TASK predicts that silver titanium selenide (Ag4TiSe4) (I-42m) has a theoretical smallest direct gap of 1.898 eV.
DD-RSH-CAM gives CdBe3S3Se (Pmm2) (+3% uniaxial strain along [100], other dimensions held) a theoretical smallest direct gap of 4.071 eV.
DD-RSH-CAM gives AgPF4 (P4/mmm) a theoretical smallest direct gap of 4.853 eV.
HSE06 predicts that Cd4SSe3 (R3m) (-2% biaxial strain in the (0001) plane) has a theoretical smallest direct gap of 1.492 eV, an energy relative to the unstrained cell of 6.467 meV/atom and a mean in-plane stress, positive in tension of -1.865 GPa.
B1WC gives Al5P4As (I-4m2) a theoretical smallest direct gap of 2.418 eV.
M08-HX gives Ag3AuTeSe (R3) ((0001)-plane biaxial strain: -1.6%) a theoretical smallest direct gap of 4.022 eV.
DD-PBE0 predicts that SrCaNI (P63mc) has a theoretical smallest direct gap of 3.517 eV.
HSE06 predicts that KCaBN2 (I-4m2) has a theoretical smallest direct gap of 2.518 eV.
PBEsol gives barium calcium tungstate (C2/m) (+2% strain along the [001] axis, no transverse cell relaxation) a theoretical smallest direct gap of 2.927 eV. In the lab, unstrained Ba2CaWO6 (I4/m) shows a band gap of 3.6 eV (powder, diffuse reflectance).
r2SCAN gives indium gallium phosphide (InGa3P4) (Amm2) (keeping the InGa3As4 lattice) a theoretical smallest direct gap of 0.822 eV.
MN12-SX gives wurtzite magnesium selenide ((10-10) biaxial strain, ε_∥ = -4.5%, ε_⊥ = 0) a theoretical smallest direct gap of 4.052 eV. As measured, unstrained MgSe (zincblende, F-43m) has a band gap of 4.0 eV.
RS-DDH gives GaNbF6 (Fm-3m) a theoretical smallest direct gap of 7.003 eV.
DD-RSH-CAM gives K2ScH5 (P4/mmm) a theoretical smallest direct gap of 5.877 eV.
LDA predicts that potassium strontium mercury antimonide (KSrHgSb) (F-43m) has a theoretical smallest direct gap of 0.925 eV.
GLLB-SC predicts that strontium yttrium fluoride (SrY2F8) (C2/m) (uniaxially strained by -1.5% along [001]) has a theoretical smallest direct gap of 12.82 eV.
TASK predicts that AgAlSe2O8 (C2/m) has a theoretical smallest direct gap of 3.236 eV.